Q: What does GGA-PBE give for B2 AlSc [Pm-3m, cubic]?
A: The V/N is 19.3 Å³/atom.

Task: estimate the GGA-PBEsol result for Cd5O6Zn [Cm, monoclinic].
Answer: V/N 14.5 Å³/atom

Task: estimate the RPBE result for Se5Ta2 [C2/m, monoclinic] (remark: doubtful: it relaxed to a cell whose proportions differ from the given one's by over 8%).
Answer: V/N 37.7 Å³/atom

Task: estimate the GFN1-xTB (tight binding) result for PtSe4Ti [P-3m1, trigonal] (-1% (0001) biaxial strain) (remark: doubtful: it relaxed to a cell whose proportions differ from the given one's by over 8%).
Answer: V/N 18.7 Å³/atom

Q: What does GGA-PBE give for Al2As6In5P [Imm2, orthorhombic]?
A: The V/N is 27.5 Å³/atom.

Q: What does GGA-PBE give for HfRu5 [F-43m, cubic]?
A: The V/N is 15.5 Å³/atom.

Task: estimate the PET-OMat-S+D3(BJ) (machine-learned potential) result for Al2HfO6Pb [P4/mmm, tetragonal] (at p = 2 GPa).
Answer: V/N 10.1 Å³/atom

Task: estimate the GGA-PBE result for BiCd2 [P6/mmm, hexagonal].
Answer: V/N 26.8 Å³/atom

Q: What does MEAM (force field) give for Co2Fe3Mn [P-3m1, trigonal]?
A: The V/N is 11.7 Å³/atom.

Q: What does GGA-PBEsol give for BaHfP2 [R-3m, rhombohedral] (at p = 1.5 GPa)?
A: The V/N is 23.1 Å³/atom.

Q: What does GGA-PBE give for Mg3S5TeZn3 [P3m1, trigonal]?
A: The V/N is 23.2 Å³/atom.

Q: What does SevenNet-0 (machine-learned potential) give for Cu3Ni3Sn2 [Pmm2, orthorhombic] (+3.6% uniaxial strain parallel to [001])?
A: The V/N is 13.6 Å³/atom.

Task: estimate the r²SCAN result for BiCsH6Mg [P3m1, trigonal].
Answer: V/N 19.9 Å³/atom

Q: What does GGA-PBEsol give for orthorhombic perovskite GeMgO3?
A: The V/N is 9.3 Å³/atom.
In the lab, GeMgO3 (C2/c) shows a volume of 10.88 Å³/atom (293 K, diffraction).

Task: estimate the GFN1-xTB (tight binding) result for LiTi3S6 [P-3m1] (remark: doubtful: it relaxed to a cell whose proportions differ from the given one's by over 8%).
Answer: V/N 16.0 Å³/atom

Task: estimate the PET-OMat-S (machine-learned potential) result for C5GeSn6 [Cm, monoclinic].
Answer: V/N 18.3 Å³/atom

Q: What does PET-OMat-S (machine-learned potential) give for FeRu [Pm-3m, cubic]?
A: The V/N is 13.0 Å³/atom.

Q: What does Tersoff (force field) give for Ge5Si [Imm2, orthorhombic]?
A: The V/N is 22.2 Å³/atom.

Task: estimate the SevenNet-0 (machine-learned potential) result for LaO3Ti [P-3m1, trigonal] (at p = 10 GPa).
Answer: V/N 12.3 Å³/atom
Experiment gives LaO3Ti (Pm-3m) at ambient pressure a volume of 12.05 Å³/atom (diffraction).

Task: estimate the LDA result for CoNiPt2V4 [Pm, monoclinic] (remark: doubtful).
Answer: V/N 12.5 Å³/atom

Task: estimate the SevenNet-l3i5 (machine-learned potential) result for BaPt2Se3 [P41212].
Answer: V/N 27.7 Å³/atom

Q: What does SevenNet-l3i5 (machine-learned potential) give for MgO4V2 [Imma, orthorhombic]?
A: The V/N is 11.2 Å³/atom.
As measured, MgO4V2 (Fd-3m) has a volume of 10.66 Å³/atom (diffraction).

Task: estimate the GFN1-xTB (tight binding) result for pilsenite (Bi4Te3) [R-3m].
Answer: V/N 31.4 Å³/atom
As measured, it has a volume of 34.22 Å³/atom (diffraction).

Q: What does r²SCAN give for wurtzite InP [P63mc]?
A: The V/N is 25.7 Å³/atom.
When InP (F-43m) is measured, the volume is 25.27 Å³/atom (diffraction).

Task: estimate the GFN1-xTB (tight binding) result for MoSSe [Cm, monoclinic] (at p = 1 GPa) (remark: doubtful: it relaxed to a cell whose proportions differ from the given one's by over 8%).
Answer: V/N 18.7 Å³/atom

Task: estimate the GGA-PBEsol result for InSb.
Answer: V/N 34.7 Å³/atom
In experiments on it, the volume is 34.12 Å³/atom (diffraction).

Task: estimate the MACE-MPA-0 (machine-learned potential) result for O6SrTi2Zr [P4/mmm, tetragonal] (at p = 12 GPa).
Answer: V/N 11.2 Å³/atom

Task: estimate the r²SCAN result for C2NbW [Pmmm, orthorhombic] (at p = 3 GPa).
Answer: V/N 11.9 Å³/atom

Task: estimate the GGA-PBE result for AuMn2Zn [P4/mmm, tetragonal] (-1.5% uniaxial strain parallel to [001]).
Answer: V/N 15.1 Å³/atom

Task: estimate the GGA-PBEsol result for AlGaIn2O6 [Cm, monoclinic] (+1.5% (001) biaxial strain).
Answer: V/N 12.4 Å³/atom

Task: estimate the GGA-PBEsol result for HfWTe8 [P422].
Answer: V/N 28.8 Å³/atom

Task: estimate the PET-OMat-S (machine-learned potential) result for AgB2Li [P-6m2, hexagonal] (at p = 6 GPa).
Answer: V/N 11.1 Å³/atom